According to DFT-r2SCAN, CaMgSn (Pnma) has a formation energy of -0.65 eV per atom.
At the r²SCAN+rVV10 level, AsBe2CuS (P4/nmm) shows a formation energy of -0.39 eV per atom.
According to DFT-r2SCAN, RbRaBr3 (Pnma) has a formation energy of -2.28 eV per atom.
At the DFT-r2SCAN level, AsKMn4Se3 (I-4m2) shows a formation energy of -0.90 eV per atom.
According to DFT-r2SCAN, InMg3 (R-3m) has a formation energy of -0.11 eV per atom.
At the DFT-PBE level, AuH3Na2 (R-3m) shows a formation energy of -0.19 eV per atom.
At the DFT-HSE06 level, InO8RbSe2 (R-3) shows a formation energy of -1.12 eV per atom.
Experimentally, Cl2Cu (crII) has a formation enthalpy of -218 kJ/mol (298.15 K). According to r²SCAN+rVV10, Cl2Cu (C2/c) has a formation energy of -0.78 eV per atom.
At the DFT-r2SCAN level, Cd3CsTe5Y (R3m) shows a formation energy of -1.00 eV per atom.
At the r²SCAN+U level, Cs7F11Fe2 (I4/mmm) shows a formation energy of -2.82 eV per atom.
At the DFT-HSE06 level, CuP3Si2 (Imm2) shows a formation energy of -0.26 eV per atom.
According to DFT-r2SCAN, AlH5K2Na (C2/m) has a formation energy of -0.29 eV per atom.
Experiment gives K2S (Fm-3m) a formation enthalpy of -379 kJ/mol (298 K, thermochemical tables). At the r²SCAN+rVV10 level, K2S (P63/mmc) shows a formation energy of -1.23 eV per atom.
At the DFT-PBE level, Zn2Sc2(CN2)5 (P-1) shows a formation energy of -0.38 eV per atom.
At the r²SCANh level, CuAl2NbN4 (I-4) shows a formation energy of -1.05 eV per atom.
According to r²SCAN+rVV10, Li2CaAs2 (I4/mmm) has a formation energy of -0.95 eV per atom.
At the DFT-r2SCAN level, RbNaP2O6 (C2) shows a formation energy of -2.41 eV per atom.
According to DFT-PBE, CaCdSn (P-62m) has a formation energy of -0.51 eV per atom.
At the r²SCAN+rVV10 level, TlAgCd2Se4 (I-42m) shows a formation energy of -0.46 eV per atom.
According to r²SCAN+rVV10, Ga2GdPtZn2 (Cmcm) has a formation energy of -0.62 eV per atom.
At the DFT-HSE06 level, CsHf2Se6 (Immm) shows a formation energy of -1.27 eV per atom.
According to r²SCAN+rVV10, Ba2RhSe6Ta (P-3m1) has a formation energy of -1.41 eV per atom.
At the r²SCAN+rVV10 level, SbSi9 (R3m) shows a formation energy of 0.03 eV per atom.
According to DFT-PBE, F5Li3Mn (P21) has a formation energy of -2.68 eV per atom.
At the DFT-r2SCAN level, Pa2NiP2 (P63/mmc) shows a formation energy of -1.27 eV per atom.
According to DFT-r2SCAN, CuS3TiTl (Pnma) has a formation energy of -1.00 eV per atom.
According to DFT-r2SCAN, Li2ZnO2 (I212121) has a formation energy of -1.82 eV per atom.
At the DFT-r2SCAN level, Ir3LaMgSi (P-6m2) shows a formation energy of -0.68 eV per atom.
At the r²SCAN+U level, BiMnO3 (P21/c) shows a formation energy of -1.67 eV per atom.
At the r²SCAN+D4 level, Ag3O4S (Fm-3m) shows a formation energy of -0.93 eV per atom.
According to DFT-r2SCAN, F6MgSn2 (Pnnm) has a formation energy of -2.86 eV per atom.
At the HSEsol level, I6Rb2ScTl (Fm-3m) shows a formation energy of -1.32 eV per atom.